Simulation summary

HSE06+D3(BJ) gives TiWSe3Te (P3m1, no. 156) a calculated band gap of 0.00 eV.

PBEsol gives CdMg2Se2Te (Cmc2_1, no. 36) a calculated band gap of 1.78 eV.

LDA predicts that RuAl2 (Fddd) (+1% biaxial strain in the (100) plane) has a calculated band gap of 0.00 eV. In the lab, unstrained RuAl2 (Fddd) shows a band gap of 0.3 eV (polycrystal, 95% dense, Arrhenius fit of resistivity above 500 K).

r2SCAN-L gives FeBa2SbO6 (Fm-3m, no. 225) (remark: not the ground state) a calculated band gap of 0.67 eV.

HSEsol predicts that wurtzite CdTe (P63mc) (at 8 GPa) has a calculated band gap of 2.01 eV. Experiment gives CdTe (P63mc) a band gap of 1.47 eV (film, UV-Vis absorption).

HSE12 gives NbAlBa2O6 (P4/mmm, no. 123) a calculated band gap of 2.20 eV.

r2SCAN+D3(BJ) predicts that Hf3S3SeTe2 (P31m) (+2.25% shear strain between [11-20] and [0001]) has a calculated band gap of 0.41 eV.

HSE06 predicts that VWIrPt (Pmmm) (on the lattice of VWIrNi) has a calculated band gap of 0.00 eV.

mBJ predicts that Pb3SSe2 (C2/m, no. 12) has a calculated band gap of 1.04 eV.

r2SCAN0 gives AlNaPH (P6_3mc, no. 186) (at 7.5 GPa) a calculated band gap of 3.74 eV.

PBE0 gives WIn6O12 (R-3, no. 148) (-3.6% uniaxial strain along [0001]) a calculated band gap of 4.57 eV.

HSE06 gives Cd2PbSeTe2 (Cm, no. 8) (+0.75% uniaxial strain along [010]) a calculated band gap of 1.77 eV.